Computed values

| compound | space group | system | functional | remark | magnetic moment [μB per atom] | observed |
|---|---|---|---|---|---|---|
| La2Fe2O3S2 | I4/mmm | - | rev-vdW-DF2+SOC | - | 0.9 | - |
| CuAu-I-type IrMn | - | - | LDA | - | 0.0 | - |
| Co2Fe | C2/c | +2.4% uniaxial strain along [010], other dimensions held | PBEsol | - | 1.9 | - |
| Mg2Mn3O8 | P63mc | - | HISS | - | 0.7 | - |
| A15 V3Al | - | +1.5% uniaxial strain along [110], other dimensions held | r2SCAN | - | 0.4 | - |
| MnPd2PtO6 | Cmmm | +1.5% biaxial strain in the (001) plane, other dimensions held | WC | - | 0.4 | - |
| V6WO12 | R-3 | - | r2SCAN | - | 0.6 | - |
| LaMnFeGe2 | I-4m2 | - | PBEsol | - | 0.5 | - |
| CdMn2ZrO6 | R3 | - | N12-SX | - | 0.8 | - |
| Mn3Pb | P63/mmc | - | vdW-DF2 | - | 1.1 | - |
| Sr2Fe2OS2Cl2 | I4/mmm | +2% uniaxial strain along [001], other dimensions held | r2SCAN | - | 0.9 | - |
| Pt7Ni2 | P-31m | - | vdW-DF-cx | - | 0.4 | - |
| KRhF6 | R-3 | at 20 GPa | HSE06 | - | 0.2 | - |
| NbFe4 | I4/mmm | - | SCAN | - | 1.7 | - |
| CrSiTe3 | R-3 | +2.4% uniaxial strain along [1-100] | r2SCAN+rVV10 | - | 0.6 | unstrained CrSiTe3 (layered van der Waals honeycomb, R-3): saturation moment per atom = 0.6 μB (single crystal, 2 K, isothermal magnetization) |
| defect chalcopyrite manganese thiogallate | - | -1.5% biaxial strain in the (001) plane | rVV10+U | - | 0.7 | - |
| B2 ZnMn | - | - | AM05 | - | 1.6 | - |
| TaCo3S4 | P-43m | - | LDA | not the ground state | 0.7 | - |
| MoCdInF6 | P312 | - | CAM-B3LYP | - | 0.3 | - |
| BaCo2Sn2 | I4/mmm | - | r2SCAN+rVV10 | - | 0.6 | - |
| L10 iron platinum | P4/mmm | +1% uniaxial strain along [100] | r2SCAN | - | 1.8 | unstrained FePt (P4/mmm): net moment = 1.7 μB/atom |
| MgNiO2 | I41/amd | +2% biaxial strain in the (001) plane | r2SCAN | not the ground state | 0.5 | - |
| CoPdPt2N | P4/mmm | - | LDA | - | 0.3 | - |
| KScMnCl6 | P312 | - | PBEsol+SOC | - | 0.6 | - |
| MnIrCoGe | F-43m | - | PBEsol+SOC | - | 1.2 | - |
| Sc2ZrTiAg8 | I4/mmm | - | LDA | - | 0.0 | - |
| EuSc2O4I | P4/mmm | - | r2SCAN | - | 0.8 | - |
| FeIr3 | P63/mmc | - | AM05 | not the ground state | 0.7 | - |
| CrPd4 | I4/m | - | PBEsol | not the ground state | 0.6 | - |
| Ti5Ag3 | P-4m2 | - | vdW-DF | - | 0.2 | - |
| Fe2Pd7 | Fmmm | - | r2SCAN | - | 1.0 | - |
| L21 MnCo2Ge | - | - | r2SCAN+rVV10 | - | 1.3 | saturation moment per atom = 1.27 μB (low temperature compared to Tc, SQUID magnetometry) |